First-principles data

compound & symmetry & system & theory & remark & result & experiment \\
\hline
Ge2Sb4SeTe7 & Cm & - & rVV10 & - & mean atomic volume 32 Å3/atom & - \\
Ag₂In₅ & - & (001) slab, around 7 Å thick, {210} surface in the parent cubic setting & RPBE & - & workfunction 4.0 eV & - \\
Ca2VN3 & C2/c & - & r2SCAN & - & mean atomic volume 14 Å3/atom & volume = 14.09 Å³/atom (293 K, diffraction) \\
EuAl₂Si₂(112̄0) slab & #164 & 6.3 Å thick film & PBE & - & ⟨dNN⟩ 2.598 Å; z_max − z_min of the slab's atomic positions 4.513 Å; minimum nearest-neighbour distance 2.467 Å & - \\
GeCrTe₃ & #148 & 2D slab, 1 monolayer & HSE06 & - & ionization energy 5.3 eV & - \\
Si₃Ge₉N₁₆ & #1 & - & PBE & doubtful & direction-averaged hole mass mh (harmonic mean) 1.481 m₀ & - \\
Mn₂SSe & #12 & Se-site P (P_Se), +3.6% equibiaxial strain in (112̄0) ∥ cubic {110}, replacing 1 in every 9 & r2SCAN & not the ground state & density of states within about 0.4 eV of the Fermi energy 0.319 states/eV per atom; spin polarization near EF 17.49 %; net μ_spin per cell 85.25 μB; max. atomic spin moment ms 4.245 μB & - \\
In2Al3P5 & Imm2 & (100) surface, 6.0 Å film & PBEsol & - & specific surface energy 0.9 J/m2 & - \\
LaBi₂FeO₆ & #146 & - & PBE0 & - & calculated maximum gap around the Fermi energy 3.783 eV; calculated energy gap between occupied and unoccupied states 3.783 eV; max. atomic spin moment ms 4.191 μB & - \\
Si₅C(100) slab & #44 & 5.3 Å thick film & PBEsol & - & specific surface energy 1.5 J/m2 & - \\
SrSnP(100) slab & #129 & 4.3 Å thick film & PBEsol & - & density of states within about 0.2 eV of the Fermi energy 0.350 states/eV per atom & - \\
HgSbTe₂(112̄0) slab & #187 & 5.2 Å thick film & PBE & - & workfunction 4.3 eV & - \\
TiNiSi(100) slab & #129 & 3.6 Å thick film & PBE & - & specific surface energy 2.3 J/m2 & - \\
TaW & #65 & - & PBEsol & - & density of states within about 0.4 eV of the Fermi energy 0.700 states/eV per atom & - \\
Ta₂ReMoS₈ & #8 & - & r2SCAN+rVV10 & doubtful & density of states within about 0.4 eV of the Fermi energy 0.224 states/eV per atom & - \\
Al₃InPAs₂Sb & #38 & - & PBEsol & - & mean atomic volume 20 Å3/atom & - \\
NaCl-type LuSe & - & - & r2SCAN & - & density of states within about 0.4 eV of the Fermi energy 0.421 states/eV per atom & - \\
CoNiGeSi & Pmc21 & (010) surface, 5.8 Å film & PBEsol & - & density of states within about 0.2 eV of the Fermi energy 0.502 states/eV per atom & - \\
TiVO₄(010) slab & #65 & 9.8 Å thick film & PBEsol & - & workfunction 5.2 eV & - \\
Sn₂GeN₄ & #122 & - & PBEsol & - & bulk modulus K 106 GPa & - \\
MgAgAs-type TiPtGe(110) slab & - & 10.4 Å thick film & LDA & - & conduction band minimum below the vacuum level 4.4 eV & - \\
MgCd₂Te₃(112̄0) slab & #156 & 7.0 Å thick film & PBE+D3(BJ) & - & ionization energy 5.4 eV & - \\
TiTaCoAl₃(010) slab & #38 & 5.6 Å thick film & LDA & - & density of states within about 0.2 eV of the Fermi energy 1.003 states/eV per atom; max. atomic spin moment ms 0.002 μB & - \\
FePt & - & (110) film, about 8 Å thick, with Mo for the outermost Fe & PBEsol & doubtful & calculated energy gap 0.0 eV & - \\